Calculated properties

CsCrP2S7 (C2), at 300 K
functional: DFT-r2SCAN
lattice heat conductivity: 0.81 W/(m K)
lattice thermal conductivity without isotope scattering: 0.82 W/(m K)
κ_lat (grain size 100 nm): 0.76 W/(m K)
thermal diffusivity α (lattice only): 0.60 mm²/s
ρc_v: 1.36 MJ/(m³ K)
anharmonic phonon linewidth as a percentage of phonon frequency (weighted by heat capacity): 2.6

alpha-BBO (BBO), 300 K
functional: DFT-r2SCAN
lattice heat conductivity: 1.7 W/(m K)
lattice thermal conductivity without isotope scattering: 1.7 W/(m K)
κ_lat (grain size 100 nm): 1.3 W/(m K)
thermal diffusivity α (lattice only): 0.96 mm²/s
anharmonic phonon linewidth as a percentage of phonon frequency (weighted by heat capacity): 3.1
observed: thermal conductivity 1.65 W/(m K) (single crystal, along c, 300 K, steady-state axial heat flow)

Ba2BN2F (Pnma, orthorhombic), 300 K
functional: DFT-r2SCAN
phononic part of the thermal conductivity for heat flow along the crystallographic a axis: 1.8 W/(m K)
lattice thermal conductivity along [010]: 2.8 W/(m K)
lattice thermal conductivity along the c axis: 1.6 W/(m K)

BiMnIn2S6 (P2_1/m, monoclinic), 300 K
functional: r2SCAN+rVV10
lattice thermal conductivity along [010]: 2.2 W/(m K)

NiCr3(SO4)6 (R3, rhombohedral), 300 K
functional: r2SCAN+U
phononic part of the thermal conductivity for heat flow along the crystallographic a axis: 1.6 W/(m K)
lattice thermal conductivity along [010]: 1.6 W/(m K)
lattice thermal conductivity along the c axis: 1.6 W/(m K)

cesium indium pyrophosphate (CsInP2O7) (P2_1/c, monoclinic), 300 K
functional: DFT-r2SCAN
phononic part of the thermal conductivity for heat flow along the crystallographic a axis: 0.87 W/(m K)
lattice thermal conductivity along [010]: 0.83 W/(m K)
lattice thermal conductivity along the c axis: 0.97 W/(m K)

Mg4P6N12Te (I-43m), at 600 K
functional: DFT-r2SCAN
lattice heat conductivity: 10 W/(m K)
κ_lat (grain size 100 nm): 5.6 W/(m K)
thermal diffusivity α (lattice only): 3.9 mm²/s

PbB5O7F3 (Cmc2_1, orthorhombic), 300 K
functional: DFT-r2SCAN
lattice heat conductivity: 1.4 W/(m K)
lattice thermal conductivity without isotope scattering: 1.4 W/(m K)
thermal diffusivity α (lattice only): 0.68 mm²/s
anharmonic phonon linewidth as a percentage of phonon frequency (weighted by heat capacity): 2.9

strontium dodecahydro-closo-dodecaborate (SrB12H12) (P31c, trigonal), 300 K
functional: DFT-r2SCAN
lattice heat conductivity: 1.7 W/(m K)
lattice thermal conductivity without isotope scattering: 1.7 W/(m K)
κ_lat (grain size 100 nm): 1.4 W/(m K)
thermal diffusivity α (lattice only): 1.1 mm²/s
anharmonic phonon linewidth as a percentage of phonon frequency (weighted by heat capacity): 1.0

CaLaO(BO3) (Pnma, orthorhombic), 300 K
functional: DFT-r2SCAN
lattice heat conductivity: 1.9 W/(m K)
lattice thermal conductivity without isotope scattering: 1.9 W/(m K)
κ_lat (grain size 100 nm): 1.5 W/(m K)
thermal diffusivity α (lattice only): 0.90 mm²/s

BSeF (P3m1, trigonal), 300 K
functional: r2SCAN+rVV10
lattice heat conductivity: 18 W/(m K)
κ_lat (grain size 100 nm): 9.1 W/(m K)
anharmonic phonon linewidth as a percentage of phonon frequency (weighted by heat capacity): 1.1

CrNb3(PO4)6 (R3, rhombohedral), 300 K
functional: r2SCAN+U
phononic part of the thermal conductivity for heat flow along the crystallographic a axis: 2.0 W/(m K)
lattice thermal conductivity along [010]: 2.0 W/(m K)
lattice thermal conductivity along the c axis: 1.7 W/(m K)